Computed values

Formula  Space group  System  Method  Remark  Volume [Å³ per atom]  observed
orthorhombic CsPS3  No. 71  -  DFT-LDA  -  27.0  -
Sc2RuCo  Fm-3m  -  hybrid DFT (HSE06)  -  15.7  -
monoclinic Al3GaAs2Sb2  No. 5  -  hybrid DFT (HSE06)  -  25.9  -
tetragonal HgZnSi2Bi4  No. 82  -  hybrid DFT (HSE06)  -  32.1  -
ZrSe2  R-3m  -  BEEF-vdW  -  28.5  -
monoclinic Cd2Zn2STe2Se  No. 6  -  r²SCAN+SOC  -  27.7  -
orthorhombic KNa2CdH5  No. 71  -  AM05  -  14.8  -
tetragonal ZnCdSe2  No. 123  -  HSEsol  -  20.4  -
ScAgCuIn  F-43m  -1% biaxial strain in the (001) plane  hybrid DFT (HSE06)  -  17.9  -
hexagonal CrIr5  No. 189  -  SevenNet-l3i5 (machine-learned potential)  -  14.1  -
cubic TiW2  No. 227  -  AM05  -  16.7  -
cubic Ni4MnGe3  No. 229  -  r²SCAN+rVV10  not the ground state  12.1  -
NaY2AgSe4  P2/m  -  hybrid DFT (HSE06)  -  24.9  -
tetragonal In3SbSe2  No. 139  -  DFT (PBEsol)  -  25.4  -
monoclinic SrCaZn4Bi4  No. 12  -  HSE12s  -  28.7  -
tetragonal NaAg4Cl5  No. 139  -  PET-OMat-S (machine-learned potential)  -  22.2  -
orthorhombic SrCaIr4Ge4  No. 65  -  PET-OMAD-S (machine-learned potential)  -  18.1  -
monoclinic Hf4Ta2Nb2SiGe3  No. 5  -  PET-OMat-S (machine-learned potential)  -  18.3  -
tetragonal SnGeTe4  No. 112  -  PET-OMat-S (machine-learned potential)  -  37.5  -
rhombohedral Ni5AuSn6  No. 148  -1.5% biaxial strain parallel to (0001)  SevenNet-l3i5 (machine-learned potential)  -  18.1  -
tetragonal ScZrSi2P2  No. 99  -  hybrid DFT (HSE06)  -  17.1  -
BiSeI  Cmc21  -  r²SCAN+D3(BJ)-ATM  -  35.1  BiSeI (Pnma): volume = 32.34 Å³/atom (293 K, diffraction)
In2TeS4  C2/m  -0.75% biaxial strain in the (001) plane  HSE06+D3  -  27.1  -
cubic magnesium silicide  -  -  WC  -  21.1  volume = 21.34 Å³/atom (diffraction)